Calculated properties

| Crystal | Space group | Case | Theory | Remark | Result | measured |
|---|---|---|---|---|---|---|
| ε-NTa | P-62m, no. 189 | +3% biaxial strain in the (0001) plane | GGA-PBEsol | - | lattice parameter a 5.338 Å; lattice parameter c 2.862 Å; calculated density 13.75 g/cc; average nearest-neighbor distance 2.115 Å; d_min(N–first shell) 2.081 Å; distance from nitrogen to the furthest atom in its first coordination sphere 2.183 Å | unstrained NTa (hexagonal, P-62m): density = 14.1 g/cm³ (directly measured, not X-ray density); unstrained NTa (ε, hexagonal, P-62m): a = 5.191, c = 2.906 Å |
| Hf3N4Zr | C2/m, no. 12 | - | r²SCAN | - | N(E) within ~0.2 eV of EF 0.303 states/eV per atom | - |
| GaInO6Y2 | P-6m2, no. 187 | - | PET-OMAD-S (machine-learned potential) | - | volume per atom 13.2 Å³ per atom | - |
| W2TiVO8 | Immm | -1.2% biaxial strain in the (001) plane | HSE | not the ground state | maximum spin magnetic moment on a single atom 1.486 μB | - |
| K2Cr6O13 | C2/m | - | PBE+U | - | volume per atom 12.6 Å³ per atom | - |
| cubic BiLi3 | - | - | GGA-PBEsol | - | lattice parameter a 6.645 Å; calculated density 5.202 g/cc; average nearest-neighbor distance 2.877 Å; d_min(Li–first shell) 2.877 Å; distance from lithium to the furthest atom in its first coordination sphere 2.877 Å | a = 6.722 Å (Fe3Si type), density = 5.03 g/cm³ (cubic, X-ray) |
| YAlO3 | R-3c | - | r²SCAN+rVV10 | - | volume per atom 10.0 Å³ per atom | YAlO3 (P63/mmc): volume = 12.34 Å³/atom (diffraction) |
| AlN4ScY2 | P2/m, no. 10 | - | DFT-LDA | - | volume per atom 11.8 Å³ per atom | - |
| BiCl2CuSe | Cmcm, no. 63 | +2.4% biaxial strain in the (001) plane | r²SCAN+D3(BJ) | - | calculated minimum direct band gap 0.845 eV | unstrained BiCl2CuSe (Pnma): band gap = 1.33 eV (powder, 300 K, diffuse reflectance) |
| NiSi2 | Fm-3m | - | GGA-PBE | - | D(EF) 0.296 states/eV per atom; average Fermi velocity 6.865 10⁵ m/s | - |
| Li4NbO4 | I4/m, no. 87 | +1.5% uniaxial strain along [100] | MACE-MPA-0 (machine-learned potential) | - | volume per atom 11.0 Å³ per atom | - |
| AsGaInP | P3m1, no. 156 | -1.2% biaxial strain in the (0001) plane | GFN1-xTB (tight binding) | - | lowest optical phonon frequency at Γ (imaginary shown as negative) 36.24 cm-1 | - |
| tausonite (O3SrTi) | - | - | GGA-PBEsol | - | volume per atom 11.9 Å³ per atom | volume = 11.91 Å³/atom (diffraction) |
| N4PbSi2 | I-42d, no. 122 | - | PET-OMat-S (machine-learned potential) | without LO-TO splitting | highest phonon wavenumber at q = 0 (without LO–TO splitting) 888 cm-1 | - |
| InN2Sc | P3m1, no. 156 | - | r²SCAN | - | conduction-band effective mass 0.22 m_e | - |
| CuGaO8W2 | P2, no. 3 | -3% uniaxial strain along [100] | GGA-PBE | doubtful: the differences between the cells may be largely numerical noise or rounding | conduction-band effective mass 1.59 m_e | - |